At the r2SCAN level, CrAl3 (I4/mmm) shows a vF (rms) of 6.46 10⁵ m/s, a ħω_p,a of 4.85 eV, a ħω_p,b of 4.85 eV and a ħω_p,c of 3.18 eV.

According to the study of a defect (r2SCAN, against HSE06's band edges), Ga on the P site in LaP7 (lanthanum phosphide) (P21/c) has an E_form (mid-gap Fermi level, growth conditions favoring the defect) of 1.76 eV.

At the r2SCAN level, 2H-WS2 (P63/mmc) shows an atomic volume of 19.1 Å3/atom. Measurements on WS2 (P63/mmc) find a volume of 17.68 Å³/atom (diffraction).

At the r2SCAN level, the (01-1) surface of intermetallic Cu19Sn16 (P1) (remark: on the Cu5Sn4 side of (01−1), C next to Cu, O to Cu and Sn) shows a CO2 dissociation barrier relative to the adsorbed molecule at the r2SCAN level of 1.26 eV, a kinetic barrier to dissociative adsorption of CO2 gas with the r2SCAN meta-GGA of 1.188 eV, a r2SCAN final-state (FS) energy of CO2 split into neighbouring adsorbates of 0.94 eV and a DFT-r2SCAN transition-state energy for bond cleavage in CO2 of 1.19 eV.